Calculated properties

Calculations on a neutral Ti interstitial in Ag2Ti3TeP6O24 (R3, #146) (36-atom host supercell) with r²SCAN yield a theoretical maximum gap around the Fermi energy of 2.003 eV and a theoretical highest occupied to lowest unoccupied eigenvalue gap of 0.035 eV.
With SCAN, we obtain for N substituting for O (4-fold site) in M'-YTaO4 (P2/c) (12.5% N) a theoretical maximum gap around the Fermi energy of 2.293 eV and a theoretical highest occupied to lowest unoccupied eigenvalue gap of 0.699 eV. As measured, YTaO4 (P2/c) has an optical gap of 5.1 eV (at an unstated temperature, from absorption and luminescence, on a powder).
With r²SCAN+rVV10, we obtain for SnGe4SeTe4 (Cm) (remark: doubtful: the k-points may have missed a band edge, or a crossing of bands) a theoretical maximum gap around the Fermi energy of 0.830 eV and a theoretical highest occupied to lowest unoccupied eigenvalue gap of 0.830 eV.
Calculations on SnSi3C4 (P3m1) (under -1.5% of biaxial strain in the (0001) plane (on the ordered crystal's own axes)) with GFN1-xTB (tight binding) yield a theoretical maximum gap around the Fermi energy of 1.704 eV and a theoretical highest occupied to lowest unoccupied eigenvalue gap of 1.704 eV.
With rev-vdW-DF2, we obtain for neutral W on the Te site (next to 3 Mo) in ordered W0.5Mo0.5SeTe (P3m1, #156) (24-atom host supercell) a theoretical maximum gap around the Fermi energy of 0.409 eV and a theoretical highest occupied to lowest unoccupied eigenvalue gap of 0.000 eV.
With GGA-PBEsol, we obtain for Au substituting for Cd in chalcopyrite CdGeP2 (I-42d) (1 in 8) a theoretical maximum gap around the Fermi energy of 0.622 eV and a theoretical highest occupied to lowest unoccupied eigenvalue gap of 0.000 eV. Experimentally, undoped CdGeP2 (chalcopyrite, I-42d) has a band gap of 1.8 eV (298 K).
With HSE06, we obtain for ordered Sc0.8Al0.2N (C2/m, #12) a theoretical maximum gap around the Fermi energy of 1.237 eV and a theoretical highest occupied to lowest unoccupied eigenvalue gap of 1.237 eV.
With r²SCAN, we obtain for a 2D form of ordered BiSbSe0.5Te2.5 a theoretical maximum gap around the Fermi energy of 0.869 eV and a theoretical highest occupied to lowest unoccupied eigenvalue gap of 0.869 eV.